{"formula": "PdReTe4", "sg": "P-3m1", "xc": "rev-vdW-DF2", "volume [Å3/atom]": 25.4}
{"formula": "WMo4C5", "sg": "Amm2", "case": "-1.6% biaxial strain in the (001) plane", "xc": "MACE-MPA-0 (machine-learned potential)", "volume [Å3/atom]": 10.1}
{"formula": "Hf2SSe3", "sg": "P3m1", "case": "-1.5% biaxial strain in the (0001) plane", "xc": "PBE+D3(BJ)", "volume [Å3/atom]": 23.1}
{"formula": "CaPbTi2O6", "sg": "P4/mmm", "xc": "GGA-PBE", "volume [Å3/atom]": 12.1}
{"formula": "NiO", "sg": "R-3m", "case": "+2% biaxial strain in the (11-20) plane", "xc": "rigid-ion Morse (force field)", "volume [Å3/atom]": 9.4, "lab value": "unstrained NiO (Fm-3m): volume = 9.12 Å³/atom (diffraction)"}
{"formula": "monoclinic ZrCu", "sg": "Cm, monoclinic", "case": "(001)-plane biaxial strain: -1%", "xc": "PET-OMAD-S (machine-learned potential)", "volume [Å3/atom]": 16.7}
{"formula": "hcp Cd", "xc": "r²SCAN", "volume [Å3/atom]": 22.0, "lab value": "volume = 21.59 Å³/atom (diffraction)"}
{"formula": "AuAg3", "sg": "R-3m", "xc": "GGA-PBEsol", "volume [Å3/atom]": 16.7}